DFT results

Calculations on a Mg substitutional on Li (Mg<sub>Li</sub>) in ordered Na<sub>0.5</sub>Li<sub>0.5</sub>NbO<sub>3</sub> (R3) (1 out of 4) with DFT-PBE (remark: doubtful) yield a substitution energy E<sub>sub</sub> of 0.03 eV. With DFT-PBEsol, we obtain for a neutral P vacancy (8-fold site) in Cu4TiP2As2 (P4/mmm) (36-atom cell, from the pure elements) a defect formation enthalpy ΔH<sub>f</sub> of 0.33 eV. With DFT-PBE, we obtain for a Cu substitutional on Zn (Cu<sub>Zn</sub>) (site 2 of 3) in MgCd<sub>2</sub>Zn<sub>3</sub>O<sub>6</sub> (P3m1) (1 out of 9) a net spin magnetic moment per cell of 1.096 μ_B and a maximum site-projected spin moment of 0.584 μ_B. With HSE06@PBE, we obtain for MgZn<sub>2</sub>S<sub>3</sub> (Cc) a calculated lowest direct bandgap of 3.875 eV. Calculations on InGaAl2N4 (P-42m) with r2SCAN+rVV10 yield a calculated widest band gap in the vicinity of the Fermi level of 2.368 eV and a calculated HOMO-LUMO energy gap ΔE<sub>HL</sub> of 2.368 eV. With DFT-PBEsol, we obtain for BaSr<sub>3</sub>BiSb (Imm2) a density ρ of 5.305 g/cc, a mean nearest-neighbour (NN) spacing of 3.381 Å, a unit-cell parameter a of 4.991 Å, a unit-cell edge length b of 5.079 Å, a length of lattice vector c of 18.05 Å and a mean nearest-neighbour (NN) distance of barium for a coordination number of 5 of 3.541 Å. Calculations on the (10-10) surface of wurtzite AlN (P63mc) (13.6 Å film) with DFT-PBEsol yield an ionisation energy of 5.71 eV. Measurements on AlN (P63mc) find an ionisation energy of 9.5 eV (air-exposed epitaxial film, unchanged after sputter and anneal, synchrotron ARUPS). With HSE06@PBE, we obtain for the ordered Mg<sub>0.5</sub>Zn<sub>0.5</sub>F<sub>2</sub>(100) surface (Cmmm) (thickness t = 10.1 Å) an EA of 4.21 eV. With optB86b-vdW, we obtain for a sheet of epsilon-GaTe (P-6m2) (2 layers) an ionisation energy of 5.05 eV. Experiment gives GaTe (C2/m) an ionisation energy of 4.95 eV. Calculations on the MnHgSSe(11-20) surface (P3m1) (thickness t = 4.1 Å) with DFT-PBEsol yield a maximum site-projected spin moment of 3.984 μ_B. Calculations on the (0001) surface of 4H-Ge (P63/mmc) (20.0 Å film, hydrogen-capped) with HSEsol yield a calculated electronic band gap of 0.76 eV. Calculations on a neutral vacant Ga site (Va<sub>Ga</sub>) (site 1 of 3) in ordered In<sub>0.2</sub>Ga<sub>0.6</sub>Al<sub>0.2</sub>P (R3m) (40-atom cell, μ<sub>i</sub> = μ<sub>i</sub>(pure element)) with rev-vdW-DF2 (remark: doubtful: it includes the strain energy of another functional's geometry) yield a defect formation enthalpy ΔH<sub>f</sub> of 3.97 eV. Calculations on a neutral vacant O site (Va<sub>O</sub>) in La<sub>2</sub>O<sub>2</sub>S (C2/m) (30-atom supercell at +1.2% equibiaxial strain parallel to (10-10), pure elements as reservoirs) with DFT-PBEsol yield a defect formation enthalpy ΔH<sub>f</sub> of 6.32 eV. Calculations on a neutral N interstitial in alpha-MnTe (P63/mmc) (36-atom cell, Mn-rich) with DFT-PBEsol (remark: doubtful: it includes the strain energy of another functional's geometry) yield a defect formation enthalpy ΔH<sub>f</sub> of 1.19 eV. Calculations on dolomite CaMgC2O6 (R-3) with DFT-HSE06 yield a calculated widest band gap in the vicinity of the Fermi level of 7.154 eV and a calculated HOMO-LUMO energy gap ΔE<sub>HL</sub> of 7.154 eV. Calculations on TaWCo<sub>6</sub> (P-6m2) with DFT-PBEsol yield an electronic density of states near the Fermi level (within about 0.4 eV) of 0.927 states/eV per atom. With PBE+D3, we obtain for α-cristobalite SiO2 (P41212) a calculated lowest direct bandgap of 6.925 eV. Measurements on SiO2 (P42/mnm) find an optical gap of 8.75 eV (single crystal, 290 K, optical absorption threshold). Calculations on the HfTiN(010) surface (Cmmm) (thickness t = 11.2 Å) with DFT-PBEsol yield an electronic density of states near the Fermi level (within about 0.2 eV) of 0.829 states/eV per atom. With DFT-PBEsol, we obtain for a neutral Se-on-Cd antisite (Se<sub>Cd</sub>) (site 2 of 2) in a sheet of Cd<sub>2</sub>AsPSe<sub>6</sub> (calculated in a cell of 30 atoms) a calculated widest band gap in the vicinity of the Fermi level of 0.691 eV and a calculated HOMO-LUMO energy gap ΔE<sub>HL</sub> of 0.691 eV. Calculations on the beta-MoB(001) surface (Cmcm) (thickness t = 6.1 Å) with DFT-PBEsol yield a work function of 4.37 eV. Calculations on rock-salt NaBr with DFT-PBEsol yield a modulus of rigidity (Hill average) of 12.51 GPa, an E<sub>Hill</sub> of 31.60 GPa, a stiffness matrix element C11 of 47.12 GPa, a stiffness matrix element C12 of 9.74 GPa, a stiffness matrix element C44 of 9.51 GPa and a ν<sub>H</sub> of 0.263. Experiment gives it a shear modulus of 11.6 GPa, a Young's modulus of 28 GPa (cubic, polycrystal, 293 K), a C11 of 38.7 GPa (rock-salt, single crystal, 293 K), a C12 of 9.7 GPa (rock-salt, single crystal, 293 K), a C44 of 10.15 GPa (single crystal, 298 K) and a Poisson's ratio of 0.27 (single crystal, 300 K, isotropic average of handbook single-crystal elastic constants). With PET-OMAD-S+D3(BJ) (machine-learned potential), we obtain for ordered AgAl<sub>0.5</sub>Ga<sub>0.5</sub>Te<sub>2</sub> (I-4) a transverse elastic wave velocity in the polycrystal of 1.653 km/s and an elastic Debye temperature θ<sub>D</sub> of 180.6 K. With DFT-PBE, we obtain for the AgAsO<sub>2</sub>(001) surface (C2) (thickness t = 12.6 Å) a calculated electronic band gap of 2.26 eV. Calculations on the Al<sub>3</sub>PSb<sub>2</sub>(100) surface (Imm2) (thickness t = 4.2 Å) with HSE06@PBE yield a calculated lowest direct bandgap of 2.392 eV. With DFT-PBE, we obtain for ReFe<sub>3</sub> (P6<sub>3</sub>/mmc) a unit-cell parameter a of 5.083 Å and a length of lattice vector c of 4.048 Å. Calculations on a sheet of Sn2GeSe6 (R-3) (1 layer) with DFT-HSE06 yield a calculated electronic band gap of 1.11 eV. Calculations on the B2 FeAl(110) surface (thickness t = 10.2 Å) with DFT-PBE yield a work function of 4.56 eV. With DFT-PBE, we obtain for a Nb substitutional on Zr (Nb<sub>Zr</sub>) in C15b ZrNi<sub>5</sub> (1 out of 4) a substitution energy E<sub>sub</sub> of 0.70 eV. Calculations on the neutral H interstitial (H<sub>i</sub>) in Pt<sub>2</sub>AgZn (Pmmm) (+1% equibiaxial strain parallel to (100) ({100} of the underlying tetragonal lattice), 32-atom simulation cell, pure elements as reservoirs) with r2SCAN+SOC (remark: doubtful: it includes the strain energy of another functional's geometry) yield a defect formation enthalpy ΔH<sub>f</sub> of 0.08 eV. Calculations on a neutral vacant O site (Va<sub>O</sub>) (next to 2 Ti) in BaTiO<sub>3</sub> (Pm) (calculated in a cell of 30 atoms) with DFT-PBEsol (remark: doubtful: the moment doesn't fit the electron count, so bands are partly filled on this k-mesh) yield a net spin magnetic moment per cell of 1.316 μ_B and a maximum site-projected spin moment of 0.185 μ_B. With DFT-PBEsol, we obtain for the theta-Al<sub>2</sub>Cu(100) surface (thickness t = 12.0 Å) (remark: doubtful) an electronic density of states near the Fermi level (within about 0.2 eV) of 0.374 states/eV per atom. With MEAM (force field), we obtain for FePd (R-3m) a stiffness matrix element C44 of 30.85 GPa.